Calculated properties

CaGe (space group Cmcm) by DFT-LDA => cell volume per atom 23.5 Å³/atom
ordered Cs₁.₅Rb₀.₅AgP (space group Pm) by r2SCAN+D4+SOC => cell volume per atom 33.7 Å³/atom
Cu₂In₂O₃S (space group Cm) by MACE-MPA-0+D3(BJ) (machine-learned potential) (remark: doubtful: the cells may differ in a second way, such as a distortion that only some of them made, so their differences needn't come from the stated change) => cell volume per atom 14.6 Å³/atom
LaMgPt (space group P4/nmm) by r2SCAN meta-GGA => cell volume per atom 23.6 Å³/atom
Ag₄SbSn (space group P4/mmm), under biaxial strain of +1.5% in the (110) plane by DFT-LDA => cell volume per atom 19.1 Å³/atom
AsLa₄ (space group Pm3̄m) by SevenNet-0 (machine-learned potential) => cell volume per atom 40.6 Å³/atom
C₄Nb₂TaV (space group R3̄m) by r2SCAN+SOC => cell volume per atom 10.7 Å³/atom
BiO₄Y (space group P2/c) by r2SCAN meta-GGA => cell volume per atom 13.2 Å³/atom
Cu₃InS₂ (space group C2/m) by BEEF-vdW => cell volume per atom 18.9 Å³/atom
Hg2SnGeAsP3 (space group P1) by PET-MAD-S 1.6 (machine-learned potential) => cell volume per atom 24.6 Å³/atom
ordered Hf₀.₅Zr₀.₅TaN (space group Imma) by r2SCAN meta-GGA => cell volume per atom 14.3 Å³/atom
CdI2-type vanadium ditelluride, under biaxial strain of -1.5% in the (0001) plane by rVV10 => cell volume per atom 26.3 Å³/atom; vs experimental value: unstrained VTe2 (C2/m): volume 24.47 Å³/atom (diffraction)
Ge2SSe (space group I41/amd) by PET-MAD-S 1.6 (machine-learned potential) => cell volume per atom 21.2 Å³/atom
O₃PtSr (space group Cmcm) by DFT-LDA => cell volume per atom 12.0 Å³/atom
Ag₇CuS₄ (space group Cm) by rVV10 => cell volume per atom 19.8 Å³/atom
C₂GePb₅ (space group R3m) by r2SCAN meta-GGA => cell volume per atom 25.6 Å³/atom
GaLa₂Y (space group P4/mmm) by r2SCAN+SOC => cell volume per atom 28.8 Å³/atom
Zn2CdO3 (space group Cmc21) by r2SCAN meta-GGA => cell volume per atom 13.1 Å³/atom
Pt5Au (space group P4/mmm) by DFT-LDA => cell volume per atom 15.1 Å³/atom
4H-ZnS (space group P63mc) by PET-OMat-S (machine-learned potential) => cell volume per atom 20.2 Å³/atom; vs experimental value: volume 19.81 Å³/atom (4-layer polytype, diffraction)
δ-titanium nitride, under biaxial strain of +1.2% in the (111) plane by HISS => cell volume per atom 9.4 Å³/atom; vs experimental value: unstrained TiN (Fm-3m): volume 9.51 Å³/atom (diffraction)
MgHg3S2Te2 (space group R3m) by HSE06 hybrid DFT => cell volume per atom 30.1 Å³/atom
B4 magnesium selenide, +0.75% [11̄00] uniaxial strain by r2SCAN meta-GGA => cell volume per atom 26.2 Å³/atom
GeSiCSn (space group Cc), at 5 GPa by r2SCAN meta-GGA => cell volume per atom 17.1 Å³/atom
tetracyanoethylene (space group P2₁/c), pressurized to 0.5 GPa by PET-OMat-S+D3(BJ) (machine-learned potential) => cell volume per atom 14.8 Å³/atom
BiSAt (space group P21/m), +1.5% uniaxial strain along [100] by PET-MAD-S 1.6+D3(BJ) (machine-learned potential) => cell volume per atom 35.6 Å³/atom
β-CoGa by DFT (PBEsol) => cell volume per atom 11.4 Å³/atom; vs experimental value: volume 11.98 Å³/atom (diffraction)
CoHfRh₂ (space group P4/mmm) by r2SCAN meta-GGA => cell volume per atom 14.7 Å³/atom
VMoIrAu (space group Pmmm) by DFT-LDA => cell volume per atom 14.3 Å³/atom
AlLi₂Pd (space group F4̄3m) by optPBE-vdW => cell volume per atom 14.3 Å³/atom; vs experimental value: volume 13.72 Å³/atom (diffraction)
CS₂Sc₄ (space group Cmmm) by HSE06 hybrid DFT => cell volume per atom 18.2 Å³/atom
ordered Hf₀.₂₅Zr₀.₇₅Se₁.₅Te₀.₅ (space group P3m1), under biaxial strain of +1.5% in the (0001) plane by r2SCAN+D3(BJ) => cell volume per atom 27.4 Å³/atom